Calculated properties

We ran HSE06 on Na4TeO5 (space group P-1) and found that its calculated bandgap energy is 4.1 eV.

When Rb3Ba5TiNb2VO15(O2) (space group P1) is calculated with r²SCAN, the cell volume per atom is 18 Å^3/atom.

When monazite lanthanum orthophosphate is calculated with r²SCAN, the bulk elastic modulus is 116 GPa. Experimentally, it has a bulk modulus of 125 GPa (single crystal, high-pressure single-crystal X-ray diffraction).

We ran band alignment in G0W0 (on r2SCAN's bands) on the (001) facet of Sc2Zr8O19 (space group P-4m2) (remark: about 1.1 eV more on a face of like energy; a learned potential puts a cut that couldn't be used 0.24 J/m² lower; the crystal distorts in a learned potential) and found that its G0W0 ionization potential of the most stable surface is 7.48 eV and its depth of the G0W0 quasiparticle conduction band edge below the vacuum level is 2.68 eV.

We ran r²SCAN on Zn3Be4O7 (space group P63) and found that its ε_∞ (r2SCAN) is 3.45.

When La2ReH6 (space group Fm-3m) is calculated with r²SCAN, the ρ is 7.20 g/cm^3, the ΔE vs. competing phases is 49 meV/atom, the cohesive energy is 3.83 eV atom⁻¹ and the density of states at the Fermi energy is 0.49 per eV per atom.

When RbNbSe2 (space group P63/mmc) is calculated with r2SCAN+rVV10, the cell volume per atom is 24 Å^3/atom.

We ran r²SCAN on the (110) facet of Ti4NiBi2 (space group I4/mcm) and found that its specific surface energy is 0.8 J/m2.

When gadolinium zirconate (space group Amm2) is calculated with r²SCAN, the shear modulus G is 91 GPa and the elastic modulus is 233 GPa. Experimentally, Gd2Zr2O7 (Fd-3m) has a shear modulus of 92 GPa (ultrasonic pulse-echo). Experimentally, Gd2Zr2O7 (phase not stated) has a Young's modulus of 234.3 GPa (298 K).

We ran r²SCAN on B2AsP (space group I-42d) and found that its net magnetization is 0.0 μB per atom.

When Y2Mg2NiCuBi4 (space group R3m) is calculated with HSE06+D3, the ΔE vs. competing phases is 26 meV/atom.

When CuTa2S4 (space group Pmn2_1) is calculated with r²SCAN, the net magnetization is 0.0 μB per atom.